Calculations on K<sub>2</sub>NiF<sub>6</sub> (R-3m, #166) with DFT (r2SCAN) yield a formation energy of -2.49 eV per atom. In the lab, K2NiF6 (Fm-3m) shows a formation enthalpy of -1963 kJ/mol, or -2.261 eV per atom (at 298 K, by solution calorimetry). Calculations on BiScS3 (Pnma) with DFT (r2SCAN) yield a formation energy of -1.29 eV per atom.